DFT results

## ZrTi2SSe5 (#156)
rVV10 results
formation enthalpy: -1.21 eV per atom

## TaMoPt2Al4 (#47)
vdW-DF2 results
formation enthalpy: -0.49 eV per atom

## barium hydride nitride (#160)
SOGGA results
average volume per atom: 22.2 Å^3/atom
experimental value: Ba2NH (R-3m): volume 23.97 Å³/atom (293 K, diffraction)

## α-lead monoxide, under uniaxial strain of +1.6% in the [100] direction
rVV10 results
energy relative to the unstrained structure: 0.058 meV per atom
applied uniaxial stress (σ > 0 for tension): 0.060 GPa

## Mg2LiNi (P4/mmm)
WC results
D(E) averaged from about 0.2 eV below to about 0.2 eV above EF: 0.584 states/eV per atom

## Zr2TiGeO8 (Pmmm)
DFT-PBEsol results
average volume per atom: 11.4 Å^3/atom

## HfPt3S6Se2 (P3m1)
MACE-MPA-0+D3(BJ) (machine-learned potential) results
Hill-averaged shear modulus GH: 23.81 GPa
E_Hill: 61.02 GPa
elastic stiffness c11: 151.3 GPa
elastic stiffness c12: 54.28 GPa
elastic stiffness c13: 31.99 GPa
elastic stiffness c33: 29.84 GPa

## Fr3TeSe (#174)
r2SCAN+rVV10 results
directional harmonic mean hole mass ⟨1/mh*⟩⁻¹: 1.135 m₀

## MgY3O (Pm-3m)
DFT-r2SCAN results
remark: doubtful
D(E) averaged from about 0.2 eV below to about 0.2 eV above EF: 0.448 states/eV per atom

## In2AlAs2Sb (P3m1)
DFT-r2SCAN results
crystal density: 5.093 g/cm^3
avg. NN distance rNN: 2.622 Å
unit-cell edge length a: 4.318 Å
c lattice constant: 10.67 Å
average nearest-neighbor distance at the 4-coordinate As site: 2.623 Å

## Ba2Zn2BiSbF2 (#99)
DFT-HSE06 results
min. optical phonon freq. at Γ (imag. as negative): 31.34 cm⁻¹

## MnInCd (#47)
DFT-r2SCAN results
D(E) averaged from about 0.4 eV below to about 0.4 eV above EF: 0.463 states/eV per atom
highest Γ-point phonon frequency of the simulation cell: 219.7 cm⁻¹
largest local magnetic moment (spin contribution): 3.910 μB

## HfRuCoAl (F-43m)
DFT-PBEsol results
D(E) averaged from about 0.2 eV below to about 0.2 eV above EF: 0.111 states/eV per atom
Hill-averaged shear modulus GH: 108.0 GPa
E_Hill: 275.3 GPa
elastic stiffness c11: 357.1 GPa
elastic stiffness c12: 126.9 GPa
elastic stiffness c44: 103.5 GPa

## CdSn2Se2Te (P3m1)
r2SCAN-L results
average volume per atom: 28.0 Å^3/atom

## Cu2CdGeSe3Te (#8), under uniaxial strain of -0.5% in the [010] direction
DFT (LDA) results
energy relative to the unstrained structure: 0.122 meV per atom
applied uniaxial stress (σ > 0 for tension): -0.340 GPa

## CsVN2 (#227)
DFT-HSE06 results
highest Γ-point phonon frequency of the simulation cell: 1072 cm⁻¹

## Zn2HgSeTe2 (#8)
DFT-r2SCAN results
average volume per atom: 28.6 Å^3/atom

## NaSnN (#186)
PBEsol+D3 results
average volume per atom: 16.8 Å^3/atom
experimental value: volume 17.44 Å³/atom (220 K, diffraction)

## Hf2TaNb3N6 (R32)
SevenNet-l3i5 (machine-learned potential) results
elastic stiffness c44: 119.8 GPa
isotropic Poisson ratio (VRH): 0.295
speed of sound (longitudinal, polycrystalline): 6.308 km/s
isotropic aggregate VS: 3.404 km/s
Debye temperature from elastic constants: 505.9 K

## Sn3Ge8Si (#156)
PET-MAD-S 1.6 (machine-learned potential) results
remark: without LO-TO splitting
highest-frequency Γ mode without LO–TO splitting: 378 cm⁻¹

## TaPt8 (#139), under uniaxial strain of +0.8% in the [100] direction
DFT-r2SCAN results
remark: without LO-TO splitting
highest-frequency Γ mode without LO–TO splitting: 176 cm⁻¹

## SrSnCl6 (Fm-3m)
SevenNet-0 (machine-learned potential) results
Hill-averaged shear modulus GH: 7.38 GPa
E_Hill: 19.56 GPa
elastic stiffness c11: 53.90 GPa
elastic stiffness c12: 1.07 GPa
elastic stiffness c44: 1.91 GPa
isotropic Poisson ratio (VRH): 0.326

## MoPt2-type VPt2
DFT-PBEsol results
D(E) averaged from about 0.2 eV below to about 0.2 eV above EF: 0.677 states/eV per atom
average Fermi velocity: 4.701 10⁵ m/s
orientationally averaged unscreened plasma frequency: 5.730 eV
direction-averaged ρλ: 8.328 10⁻¹⁶ Ω m²

## Ba2AgAs (#166)
DFT-r2SCAN results
crystal density: 4.744 g/cm^3
avg. NN distance rNN: 3.346 Å
unit-cell edge length a: 4.817 Å
c lattice constant: 23.90 Å
average nearest-neighbor distance at the 6-coordinate As site: 3.264 Å

## Al3GaS2Se4 (#8)
PBEsol+D3(BJ) results
remark: doubtful
electron effective mass m*: 0.31 m₀

## Zn3S2Te (I-4m2)
DFT-PBEsol results
bulk elastic modulus: 67 GPa

## Ca2YLuCo4Ge4 (#12)
optB86b-vdW results
remark: doubtful: it includes the strain energy of another functional's geometry
formation enthalpy: -0.50 eV per atom

## ZrCuSn (#194)
DFT-r2SCAN results
ρλ along the c-axis: 11.59 10⁻¹⁶ Ω m²
structural energy difference relative to the P63mc form: 15.19 meV per atom

## Ca4SOF4 (#12)
r2SCAN+D3(BJ)-ATM results
remark: doubtful
directional harmonic mean hole mass ⟨1/mh*⟩⁻¹: 1.316 m₀

## Au2SiBi2 (#11)
DFT-HSE06 results
average volume per atom: 25.1 Å^3/atom

## HgZn3SeTeS2 (#25)
Stillinger-Weber (force field) results
isotropic aggregate VS: 2.250 km/s
Debye temperature from elastic constants: 261.1 K

## WCo3AlCu (I4/mmm)
WC results
D(E) averaged from about 0.4 eV below to about 0.4 eV above EF: 0.981 states/eV per atom
spin polarisation in the vicinity of the Fermi level: -22.93 %
largest local magnetic moment (spin contribution): 0.667 μB